PaOF3 (space group Cc) by DD-r2SCANH with spin-orbit coupling → computed VBM–CBM gap 5.69 eV
cobalt tetrafluoride (space group P21/c) by r2SCAN+U (remark: the magnetic order is undecided) → magnetization M 0.00 μB per atom
YRhB (yttrium rhodium boride) (space group C2/c) by r²SCAN → volume per atom 16.1 Å3/atom
CuBO3 (space group R-3c) by a learned potential, which relaxed it where DFT didn't → MLFF-relaxed volume 8.38 Å3/atom, formation energy from geometry optimization with a machine learning interatomic potential alone -1.477 eV atom⁻¹, energy above the convex hull after relaxation with a machine-learned potential alone 240 meV/atom
rhombohedral lanthanum aluminate (space group R-3c) by the RPA on formation and cohesion (on PBEsol's orbitals) → RPA formation energy -3.57 eV atom⁻¹; vs expt.: formation enthalpy = -1801.6 kJ/mol, or -3.7345 eV/atom (perovskite, 298 K)
Na2VF4 (space group Cmmm) by r2SCAN+U → magnetization M 0.00 μB per atom
Cs-Tl-Pb compound Cs6Tl2Pb7 (space group P1) by HSE06 → computed minimum direct band gap 0.81 eV
KSb(BO3)2 (space group R-3) by r²SCAN → computed minimum direct band gap 4.90 eV
Li4Ag2F11 (space group Cm) by r²SCAN → ρ 3.72 g/cc, energy above the convex hull of competing phases 52 meV/atom, E_coh per atom 3.31 eV atom⁻¹
FeRh2Se4 (iron rhodium selenide) (space group C2/m) by r²SCAN → ΔHf -0.44 eV atom⁻¹
Li4Fe3MoO8 (space group R-3m) by r2SCAN+U → ΔHf -1.96 eV atom⁻¹
yttrium hafnate (space group Cmcm) by r²SCAN → ΔHf -3.80 eV atom⁻¹
LuHf2TaO8 (lutetium hafnium tantalum oxide) (space group P1) by r²SCAN → ΔHf -3.62 eV atom⁻¹
KCaAs (space group P-6m2) by HSEsol → magnetization M 0.00 μB per atom
Cs2CdBr2Cl2 (space group I4/mmm) by r2SCAN+rVV10 → volume per atom 34.8 Å3/atom
Lu4Cu6S9 (lutetium copper sulfide) (space group P-1) by r²SCAN → magnetization M 0.00 μB per atom
protactinium (space group Fm-3m) by r²SCAN → volume per atom 25.1 Å3/atom; vs expt.: Pa (I4/mmm): volume = 24.94 Å³/atom (diffraction)
CoMn2TaO6 (cobalt manganese tantalum oxide) (space group P1) by r²SCAN → maximum local moment m_max 3.94 μ_B, magnetic polarization J 0.64 T, magnetic energy difference ΔE = E_other − EFM (lowest-energy other order) -65 meV per magnetic atom
Pb2F7 (lead fluoride) (space group I4/m) by r2SCAN+rVV10 → volume per atom 15.3 Å3/atom
Sc2H (scandium hydride) (space group P-6m2) by PBE → ΔHf -0.32 eV atom⁻¹
Rb2BaTa2O7 (rubidium barium tantalum oxide) (space group I4/mmm) by HSE06 → computed VBM–CBM gap 3.59 eV
SrWO4 (space group I41/amd) by HSE06 → computed minimum direct band gap 6.15 eV
Ag2VO2(AsO4) (space group P-1) by GW (G0W0@r2SCAN) → computed VBM–CBM gap 3.14 eV
NaMn2O4 (space group Pnma) by r²SCAN → ΔHf -2.09 eV atom⁻¹
V3O4 (vanadium oxide) (space group I41md) by r2SCAN+U → magnetic energy difference ΔE = E_other − EFM (lowest-energy other order) -68.4 meV per magnetic atom
AlH12SeBrO9 (space group R3) by a learned potential, on a structure that the potential relaxed and DFT didn't → V_MLIP (MLIP-relaxed geometry, not DFT-relaxed) 9.56 Å3/atom, formation energy from a machine-learning potential on its own relaxed structure without DFT relaxation -1.269 eV atom⁻¹, energy relative to competing phases from a machine-learning potential, on a geometry optimized with the potential but not with DFT 41 meV/atom
RbLuCdF6 (space group Imma) by r²SCAN → ρ 4.38 g/cc, energy above the convex hull of competing phases 107 meV/atom, E_coh per atom 4.64 eV atom⁻¹
Na2CuIO6 (space group P21/c) by r²SCAN → magnetization M 0.20 μB per atom
Pa2O4S (space group R-3m) by r2SCAN+rVV10 → volume per atom 16.3 Å3/atom
Rb-Cu-Au-Bi compound Rb3CuAu2Bi2 (space group C2/m) by r2SCAN+rVV10 → volume per atom 32.2 Å3/atom
rock salt thallium chloride (space group Fm-3m) by the RPA on the volume (on PBEsol's orbitals) → RPA atomic volume 33.34 Å3/atom; vs expt.: TlCl (Pm-3m): volume = 29.68 Å³/atom (diffraction)
Pb2AlCl7 (lead aluminum chloride) (space group Pmn21) by r2SCAN+rVV10 → ρ 4.02 g/cc, energy above the convex hull of competing phases 25 meV/atom, E_coh per atom 3.51 eV atom⁻¹